## ordered Sn0.25Ge0.25Si0.5O2 [Cmm2, No. 35], neutral O self-interstitial (O(i)), cell size N_atoms = 24
PBE0 results
theoretical largest spacing between adjacent energy levels near the Fermi level: 5.404 eV
theoretical gap between the highest occupied and lowest unoccupied levels: 5.404 eV

## ordered Ge0.5Si0.5O2 [P21, No. 4], neutral vacancy on the O sublattice (VO) (site 2 of 4), cell size N_atoms = 24
PBEsol results
theoretical largest spacing between adjacent energy levels near the Fermi level: 3.912 eV
theoretical gap between the highest occupied and lowest unoccupied levels: 3.912 eV

## lithium sulfide (Li2S) [I4/mmm, No. 139], at a (001) biaxial strain of -1%
PBEsol results
theoretical largest spacing between adjacent energy levels near the Fermi level: 3.121 eV
theoretical gap between the highest occupied and lowest unoccupied levels: 3.121 eV

## In2SeS, neutral Se vacancy in a sheet, 36-atom cell
PBE results
theoretical largest spacing between adjacent energy levels near the Fermi level: 0.917 eV
theoretical gap between the highest occupied and lowest unoccupied levels: 0.917 eV

## CdAs2 [I4122], Si substituting for As, 1 in 16
PBE results
theoretical largest spacing between adjacent energy levels near the Fermi level: 0.242 eV
theoretical gap between the highest occupied and lowest unoccupied levels: 0.000 eV
measured: undoped CdAs2 (I4122): band gap 1.0 eV (298 K)

## ordered Na0.5Li0.5Ta0.5Nb0.5O3 [R3, No. 146], neutral vacancy on the Nb sublattice (VNb), cell size N_atoms = 40
HSE03 results
theoretical largest spacing between adjacent energy levels near the Fermi level: 1.679 eV
theoretical gap between the highest occupied and lowest unoccupied levels: 0.719 eV
M_tot per cell: 5 μB
largest single-site spin moment (m_max): 0.666 μB

## ordered Mg0.5Zn0.5O [P4/mmm, No. 123], substitutional Al impurity at the Mg site (AlMg), on 1 of 8 sublattice sites
optB86b-vdW results
theoretical largest spacing between adjacent energy levels near the Fermi level: 1.565 eV
theoretical gap between the highest occupied and lowest unoccupied levels: 0.000 eV
measured: Mg0.5Zn0.5O (alloy, P63mc): band gap 4.5 eV (film)

## Al2InP3 [Pmm2, No. 25], neutral vacancy on the P sublattice (VP) (site 3 of 4), cell size N_atoms = 24
PBEsol+D3(BJ) results
theoretical largest spacing between adjacent energy levels near the Fermi level: 0.508 eV
theoretical gap between the highest occupied and lowest unoccupied levels: 0.000 eV

## ordered In0.5Ga0.5As0.5Sb0.5 [R3m, No. 160], neutral vacancy on the Sb sublattice (VSb), cell size N_atoms = 28
B3LYP results
theoretical largest spacing between adjacent energy levels near the Fermi level: 0.617 eV
theoretical gap between the highest occupied and lowest unoccupied levels: 0.491 eV
largest single-site spin moment (m_max): 0.050 μB

## CdZnSSe [P3m1]
HSE06+D3(BJ) results
theoretical largest spacing between adjacent energy levels near the Fermi level: 2.030 eV
theoretical gap between the highest occupied and lowest unoccupied levels: 2.030 eV
measured: Cd0.5Zn0.5S0.5Se0.5 (wurtzite, P63mc): band gap 2.45 eV (film, 300 K, optical transmission)

## ordered Mg0.5Zn0.5SiN2 [P21, No. 4], neutral vacancy on the N sublattice (VN) (site 4 of 4), cell size N_atoms = 32
PBEsol results
theoretical largest spacing between adjacent energy levels near the Fermi level: 1.832 eV
theoretical gap between the highest occupied and lowest unoccupied levels: 0.352 eV

## MgTa2O6 [Pmn21], neutral Mg vacancy, 36-atom cell
PBEsol results
theoretical largest spacing between adjacent energy levels near the Fermi level: 3.126 eV
theoretical gap between the highest occupied and lowest unoccupied levels: 0.000 eV
measured: MgTa2O6 (P42/mnm): optical gap 4.28 eV (at an unstated temperature, from the absorption edge in transmission, on a single crystal)